First-principles data

formula; symmetry; system; experimental value; functional; remark; result
Ba2AuO2Br; R-3m, no. 166; -; -; ωB97X; -; "computed largest eigenvalue gap in the neighborhood of the Fermi level 8.049 eV; computed occupied-unoccupied gap 8.049 eV"
Rb2RhF6; P-3m1, no. 164; -; -; HSE; doubtful; computed largest eigenvalue gap in the neighborhood of the Fermi level 2.260 eV
delafossite CuAlO2; R-3m, no. 166; Ta substituting for Cu (Ta_{Cu}), 11.1% Ta-doped; -; DD-r²SCANH; doubtful; computed largest eigenvalue gap in the neighborhood of the Fermi level 1.473 eV
MgCd2Zn3Te6; Pm, no. 6; -; -; HSE; -; "computed largest eigenvalue gap in the neighborhood of the Fermi level 1.897 eV; computed occupied-unoccupied gap 1.897 eV"
Al7P6Sb; R3, no. 146; Ge substituting for P (Ge_{P}) (site 2 of 2), 1 in every 24 substituted; -; DFT-LDA; -; "computed largest eigenvalue gap in the neighborhood of the Fermi level 0.989 eV; computed occupied-unoccupied gap 0.000 eV"
Rb2PtH6; Fm-3m, no. 225; neutral missing Pt atom (V_{Pt}), supercell of 36 atoms; -; r²SCAN; -; "computed largest eigenvalue gap in the neighborhood of the Fermi level 2.513 eV; computed occupied-unoccupied gap 2.513 eV"
SrSnF6; R-3; -; -; r²SCAN; -; "computed largest eigenvalue gap in the neighborhood of the Fermi level 6.704 eV; computed occupied-unoccupied gap 6.704 eV"
RbO4Br; Pnma, no. 62; -; -; HSE; -; "computed largest eigenvalue gap in the neighborhood of the Fermi level 5.945 eV; computed occupied-unoccupied gap 5.945 eV"
SnPt2S2Se4; C2/m, no. 12; neutral antisite Pt on the S sublattice (Pt_{S}), supercell of 27 atoms; -; sX-LDA; -; "computed largest eigenvalue gap in the neighborhood of the Fermi level 0.859 eV; computed occupied-unoccupied gap 0.859 eV"
BaSrSiO4; P21/m, no. 11; neutral Sr self-interstitial (Sr_{i}), supercell of 56 atoms; -; HSE; -; "computed largest eigenvalue gap in the neighborhood of the Fermi level 5.658 eV; computed occupied-unoccupied gap 0.393 eV"
wurtzite-derived Mg2PN3; -; -; band gap 5.3 eV (powder, N K-edge X-ray emission and absorption spectroscopy); RS-DDH; -; "computed largest eigenvalue gap in the neighborhood of the Fermi level 5.860 eV; computed occupied-unoccupied gap 5.860 eV"
CsC2N5; C2/c, no. 15; B substituting for C (B_{C}) (2-fold site), 1 in every 8 substituted; -; HISS; doubtful; computed largest eigenvalue gap in the neighborhood of the Fermi level 3.263 eV
Cu2TeBr6; R-3, no. 148; -; -; r²SCAN+D4; -; "computed largest eigenvalue gap in the neighborhood of the Fermi level 1.433 eV; computed occupied-unoccupied gap 1.433 eV"
GeTe; -; neutral antisite Ge on the Te sublattice (Ge_{Te}) in a sheet, supercell of 32 atoms; -; HSE; -; "computed largest eigenvalue gap in the neighborhood of the Fermi level 1.404 eV; computed occupied-unoccupied gap 1.404 eV"
CuGe2P3; Cc; neutral P vacancy (site 3 of 3), 36-atom cell; undoped CuGe2P3 (phase not stated): band gap 0.9 eV (298 K); HSE; -; "computed largest eigenvalue gap in the neighborhood of the Fermi level 0.324 eV; computed occupied-unoccupied gap 0.000 eV"
epsilon-InSe; -; Bi substituting for Se (Bi_{Se}) (site 1 of 2), 1 in every 16 substituted; undoped InSe (P-6m2): band gap 1.31 eV (4 K, near-band-edge photoluminescence peak); HSE; -; "computed largest eigenvalue gap in the neighborhood of the Fermi level 0.605 eV; computed occupied-unoccupied gap 0.000 eV"